[HSE06] PtF4 [#43]: calculated E_g^dir = 3.248 eV
[PBE0+D3(BJ)] cuprite (Cu2O), (111) face, t_film = 12.2 Å: calculated E_g^dir = 2.581 eV [experiment: bulk Cu2O (cuprite, Pn-3m): band gap = 2.17 eV (single crystal, 1.2 K, optical absorption)]
[PBEsol] BeZnSnGeP4 [#82]: calculated E_g^dir = 1.139 eV
[PBEsol] LiCuO2 (100) surface [#12], t_film = 12.5 Å (remark: doubtful): calculated E_g^dir = 0.606 eV
[HSE06@PBE] Ga2AlPAs2 (010) surface [#44], t_film = 4.0 Å: calculated E_g^dir = 2.526 eV
[PBE+D3(BJ)] ordered MoS1.5Se0.5 [#11], atomically thin sheet, layer number N = 1: calculated E_g^dir = 1.685 eV
[HSE06@PBE] WSeTe [#164], atomically thin sheet, 3 monolayers: calculated E_g^dir = 1.971 eV
[LDA (VWN)] SrF2, film, in (111) orientation,, ≈10 Å thick, F → Cl substitution at the outermost F sites: calculated E_g^dir = 4.950 eV
[HSEsol] trigonal Te [#152]: calculated E_g^dir = 0.517 eV [experiment: band gap = 0.32 eV (298 K)]
[r²SCAN] galena (PbS), (110) face, t_film = 8.5 Å: calculated E_g^dir = 1.747 eV [experiment: bulk PbS (rocksalt, Fm-3m): smallest direct gap = 0.41 eV (300 K)]
[HSE06@PBE] GaS [#187], atomically thin sheet, layer number N = 1: calculated E_g^dir = 3.696 eV [experiment: bulk GaS (phase not stated): smallest direct gap = 3.05 eV (single crystal, 77 K)]
[HSE06@PBE] HfNF [F-43m], (110) surface, 9.1 Å film: calculated E_g^dir = 4.512 eV
[HSE06] LaSi2TaO8 (100) surface [#119], t_film = 10.3 Å: calculated E_g^dir = 4.651 eV
[r²SCAN+D4] Bi2Te3 [R-3m], sheet, 2 layers: calculated E_g^dir = 0.770 eV [experiment: bulk Bi2Te3 (R-3m): smallest direct gap = 0.18 eV]
[HSE06@PBE] γ-Y2Si2O7 (010) surface, t_film = 5.4 Å: calculated E_g^dir = 5.426 eV
[HSE06@PBE] Ge2N2O [Imm2], (110) surface, 8.8 Å film: calculated E_g^dir = 3.078 eV
[HSE06] CuInTe2 [#115], atomically thin sheet, 5 monolayers: calculated E_g^dir = 0.887 eV [experiment: bulk CuInTe2 (I-42d): band gap = 0.98 eV]
[HSE06] SnPtS4 [P2/m], sheet, 1 layer: calculated E_g^dir = 2.656 eV
[HSE06@PBE] 1T-HfSe2 [#164], atomically thin sheet, 3 monolayers: calculated E_g^dir = 2.339 eV [experiment: bulk HfSe2 (1T, P-3m1): smallest direct gap = 2.02 eV (reflectivity)]
[PBE] ferroelectric LiNbO3 [R3c]: calculated E_g^dir = 3.530 eV [experiment: smallest direct gap = 3.9 eV (single crystal, 298 K, direct transition)]
[PBEsol] 2H-MoTe2 [#194], atomically thin sheet, 3 monolayers: calculated E_g^dir = 1.052 eV [experiment: bulk MoTe2 (P63/mmc): smallest direct gap = 1.03 eV (room-temperature photoluminescence)]
[PBE0@PBE] orthorhombic MgSiN2: calculated E_g^dir = 6.472 eV [experiment: MgSiN2 (Pna21): smallest direct gap = 6.35 eV (film, optical transmittance)]
[LDA] ordered Sn0.5Si0.5O2 (010) surface [#65], t_film = 6.4 Å: calculated E_g^dir = 1.837 eV
[PBEsol] Zn2SiO4 [#55]: calculated E_g^dir = 2.351 eV [experiment: Zn2SiO4 (willemite, R-3): band gap = 5.4 eV]
[HSE06@PBE] InGa3P2As2 (010) surface [#8], t_film = 8.0 Å: calculated E_g^dir = 2.136 eV
[PBE] B2NP (11-20) surface [#156], t_film = 5.8 Å: calculated E_g^dir = 1.087 eV
[HSE06] In2SeS [P3m1], sheet, 3 layers: calculated E_g^dir = 1.787 eV
[PBE] Si3Ge2Sn [P3m1], (11-20) surface, 8.1 Å film, hydrogen-capped: calculated E_g^dir = 1.189 eV
[HSE06@PBE] RbTlTe (010) surface [#62], t_film = 5.1 Å: calculated E_g^dir = 1.950 eV
[PBE] SnS2 [I-42d], (110) surface, 5.7 Å film: calculated E_g^dir = 1.886 eV [experiment: bulk SnS2 (P-3m1): smallest direct gap = 2.88 eV (optical measurement)]
[r²SCAN] ordered AlP0.5As0.5 [#160]: calculated E_g^dir = 2.616 eV
[PBE+D3(BJ)] Sr2MgH6 [#164]: calculated E_g^dir = 3.160 eV